Heusler InPd₂Ti
functional: MS-B86bl
DOS near E_F (about ±0.2 eV): 0.797 states/eV per atom
average Fermi velocity: 3.307 10⁵ m/s

(010)-oriented Mo₂WTa surface (space group Immm, #71), film 9.0 angstroms in thickness
functional: rMS-RPBEl
DOS near E_F (about ±0.2 eV): 0.711 states/eV per atom

AuCu5 (space group Cmmm), (100) surface, 11.0 Å film
functional: DFT (PBEsol)
DOS near E_F (about ±0.2 eV): 0.311 states/eV per atom

(100)-oriented Cu₇Ag₂ surface (space group C2/m, #12), film 5.2 angstroms in thickness
functional: HSE06 hybrid DFT
DOS near E_F (about ±0.2 eV): 0.240 states/eV per atom

(110)-oriented RhIrMnHf surface (space group F4̄3m, #216), film 8.9 angstroms in thickness
functional: r2SCAN meta-GGA
DOS near E_F (about ±0.2 eV): 0.463 states/eV per atom
spin polarisation in the vicinity of the Fermi level: -18.70 %
largest local magnetic moment (spin contribution): 4.007 μB

(010)-oriented AgAu₃Sr₂ surface (space group Cm, #8), film 9.4 angstroms in thickness
functional: r2SCAN+SOC
DOS near E_F (about ±0.2 eV): 0.368 states/eV per atom

AgPt₅ (space group P4/mmm, #123)
functional: DFT-LDA
DOS near E_F (about ±0.2 eV): 1.460 states/eV per atom

Nb4N5 (space group I4/m), (100) surface, 6.8 Å film
functional: HISS+SOC
DOS near E_F (about ±0.2 eV): 0.201 states/eV per atom

CoMn₅ (space group Cmmm, #65)
functional: r2SCAN meta-GGA
remark: doubtful
DOS near E_F (about ±0.2 eV): 0.916 states/eV per atom
spin polarisation in the vicinity of the Fermi level: -16.20 %
largest local magnetic moment (spin contribution): 2.939 μB

(110)-oriented Al₃AgCo₂ surface (space group P4/mmm, #123), film 4.0 angstroms in thickness
functional: r2SCAN meta-GGA
DOS near E_F (about ±0.2 eV): 0.402 states/eV per atom
spin polarisation in the vicinity of the Fermi level: -14.04 %
largest local magnetic moment (spin contribution): 1.201 μB

(100)-oriented Ga₄Ba surface (space group I4/mmm, #139), film 13.6 angstroms in thickness
functional: HSEsol
remark: doubtful
DOS near E_F (about ±0.2 eV): 0.371 states/eV per atom

CaMgIn (space group P4/nmm), (001) surface, 16.4 Å film
functional: r2SCAN meta-GGA
remark: doubtful
DOS near E_F (about ±0.2 eV): 0.544 states/eV per atom

GaCu₂LaGe (space group P4/nmm, #129)
functional: r2SCAN+SOC
DOS near E_F (about ±0.2 eV): 0.399 states/eV per atom

Ca2MgPt2, (100) film, about 9 Å thick
functional: MGGAC
remark: doubtful
DOS near E_F (about ±0.2 eV): 0.427 states/eV per atom

Y5RhAu4 (space group P4/mmm)
functional: r2SCAN+SOC
DOS near E_F (about ±0.2 eV): 0.551 states/eV per atom

MgSc2Zn (space group Fm-3m), (110) surface, 4.8 Å film
functional: BLYP
DOS near E_F (about ±0.2 eV): 1.092 states/eV per atom

(100)-oriented Ga₃MgCa surface (space group I4̄m2, #119), film 4.2 angstroms in thickness
functional: r2SCAN+D4
DOS near E_F (about ±0.2 eV): 0.393 states/eV per atom

Au2GaTe3 (space group Cc), (010) surface, 6.6 Å film
functional: r2SCAN+SOC
DOS near E_F (about ±0.2 eV): 0.447 states/eV per atom

Al₄Ru₅Ti (space group P4/mmm, #123)
functional: HISS
DOS near E_F (about ±0.2 eV): 0.478 states/eV per atom

(100)-oriented SnNbY surface (space group P4/nmm, #129), film 6.2 angstroms in thickness
functional: r2SCAN meta-GGA
remark: doubtful
DOS near E_F (about ±0.2 eV): 1.147 states/eV per atom

GaNi₂La, slab cut parallel to the (101̄0) plane, ca. 11 Å thick, in the ordered crystal's own setting, outermost La sites occupied by Lu
functional: DFT (PBEsol)
DOS near E_F (about ±0.2 eV): 0.804 states/eV per atom

Al₃Cu₇ (space group C2/m, #12)
functional: r2SCAN+D4
DOS near E_F (about ±0.2 eV): 0.248 states/eV per atom

FePd3Cu (space group Cmcm), (001) surface, 5.8 Å film
functional: DFT-LDA
DOS near E_F (about ±0.2 eV): 0.902 states/eV per atom
spin polarisation in the vicinity of the Fermi level: -66.36 %
largest local magnetic moment (spin contribution): 3.217 μB

(101)-oriented Co₂BaN₂ surface (space group I4/mcm, #140), film 5.0 angstroms in thickness
functional: vdW-DF2
remark: doubtful
DOS near E_F (about ±0.2 eV): 0.723 states/eV per atom

AgSnBi (space group I4mm), (110) surface, 11.9 Å film
functional: r2SCAN+D3(BJ)-ATM
DOS near E_F (about ±0.2 eV): 0.368 states/eV per atom

HfSeTe (space group P2₁/m, #11), free-standing 2D crystal, 2-layer
functional: MS-PBEl
DOS near E_F (about ±0.2 eV): 0.104 states/eV per atom

PdBaAs, slab cut parallel to the (112̄0) plane, thickness t ≈ 9 Å
functional: DFT (PBEsol)
DOS near E_F (about ±0.2 eV): 0.773 states/eV per atom

Heusler TiCo2Al (space group Fm-3m)
functional: DFT-LDA
DOS near E_F (about ±0.2 eV): 0.696 states/eV per atom
average Fermi velocity: 2.610 10⁵ m/s
spin polarisation in the vicinity of the Fermi level: 27.99 %
largest local magnetic moment (spin contribution): 0.440 μB
experimental value: ordered moment 0.35 μB (for Co)

MgBa₅ (space group C2/m, #12)
functional: HSE06 hybrid DFT
DOS near E_F (about ±0.2 eV): 1.257 states/eV per atom

BaCuSn (space group C2/m)
functional: HSE06 hybrid DFT
DOS near E_F (about ±0.2 eV): 0.480 states/eV per atom

(100)-oriented AgMoZr₆ surface (space group C2/m, #12), film 4.7 angstroms in thickness
functional: DFT (PBEsol)
DOS near E_F (about ±0.2 eV): 1.190 states/eV per atom

(010)-oriented Pd₃Pt₄ surface (space group Immm, #71), film 5.9 angstroms in thickness
functional: DFT-LDA
DOS near E_F (about ±0.2 eV): 2.120 states/eV per atom